## As₆FeOs₂ in Pnnm, orthorhombic
r²SCAN results
net magnetization: 0.00 μB/atom

## CaHgO₂ in R3̄m, rhombohedral
an optimally tuned hybrid (PBE-based) results
tuned fraction of short-range exact exchange: 24.5 %
mean-square spread of the Wannier orbital chosen for optimal tuning: 1.03 Å²

## CuMoI4 in Pmc21
r2SCAN+rVV10 results
density ρ: 5.70 g/cc
decomposition energy ΔEd (compound minus competing phases): 100 meV/atom
cohesive energy of the solid: 2.88 eV/atom

## FeO₆Sb₂ in P4₂/mnm, tetragonal
r2SCAN+U results
bulk elastic modulus: 197 GPa

## MoCl2 in P-1
r2SCAN+U+rVV10 results
largest site-resolved magnetic moment: 2.77 Bohr magnetons
saturation magnetisation μ_0M_s: 0.00 T
energy advantage of parallel spin alignment over the best alternative arrangement: -35 meV per magnetic atom

## (HCl)(C₆HO₂Cl₃) in P1, triclinic
r2SCAN+D4 results
calculated Eg^dir: 1.19 eV

## K₄O₃Rb₂ in C2/m, monoclinic
HSE results
calculated band gap Eg: 2.89 eV

## CoO₆ReSr in P4/nmm, tetragonal
r2SCAN+U results
enthalpy of formation: -2.00 eV/atom

## Sr4MnO5 in Pmmm
r²SCAN results
largest site-resolved magnetic moment: 2.65 Bohr magnetons
saturation magnetisation μ_0M_s: 0.00 T
magnitude of the spin polarisation of the Fermi-level density of states: 0.0 %
energy advantage of parallel spin alignment over the best alternative arrangement: -11 meV per magnetic atom

## MoBrCl2 in R-3c
r2SCAN+U+rVV10 results
calculated band gap Eg: 2.98 eV

## BaFe₄O₈Y in P1, triclinic
r2SCAN+U results
calculated Eg^dir: 1.22 eV

## F₂Mn₄O₃ in Pmma, orthorhombic
r2SCAN+U results
enthalpy of formation: -2.27 eV/atom

## La2Cu4O7 in C2/m
r2SCAN+rVV10 results
density ρ: 5.97 g/cc
cohesive energy of the solid: 5.28 eV/atom

## Sr3Sm2Zr4F28 in I-42m
PBE0 results
remark: 4f levels left out
calculated band gap Eg: 9.15 eV

## Sc2ClF5 in Pm
r2SCAN+rVV10 results
calculated Eg^dir: 4.91 eV

## AcAl₃Pd₂ in Cmcm, orthorhombic
r²SCAN results
enthalpy of formation: -0.81 eV/atom

## CNCl in R3m
r2SCAN+D4 results
net magnetization: 0.00 μB/atom

## LiO₆V₃ in P1, triclinic
r2SCAN+U results
volume per atom: 9.8 A^3/atom

## Ge₂La₂MnRu in P4/nmm, tetragonal
r²SCAN results
enthalpy of formation: -0.70 eV/atom

## BaCu₂S₂ in C2/m, monoclinic
r2SCAN+rVV10 results
calculated band gap Eg: 0.67 eV
observed: BaCu2S2 (phase not stated): band gap = 2.3 eV

## NaClO4 in I41/a
r²SCAN results
enthalpy of formation: -0.62 eV/atom
observed: NaClO4 (Cmcm): formation enthalpy = -382.8 kJ/mol (298 K)

## FeO₈V₃ in Cm, monoclinic
r2SCAN+U results
largest site-resolved magnetic moment: 3.88 Bohr magnetons
saturation magnetisation μ_0M_s: 0.00 T
energy advantage of parallel spin alignment over the best alternative arrangement: -41 meV per magnetic atom

## ClLaO₂Pb in P2₁/m, monoclinic
r2SCANh results
net magnetization: 0.00 μB/atom

## BeH₄Li₂ in R3̄, rhombohedral
r²SCAN results
volume per atom: 9.0 A^3/atom
observed: BeH4Li2 (P21/c): volume = 8.76 Å³/atom (293 K, diffraction)